{"compound": "SiO2", "space_group": "P6422", "method": "LAK", "volume [Å³ per atom]": 13.6, "observed": "volume 13.23 Å³/atom (diffraction)"}
{"compound": "Ga2AlP3", "space_group": "Cm", "method": "PET-OMat-S+D3(BJ) (machine-learned potential)", "energy relative to the Imm2 order [meV/atom]": -0.193}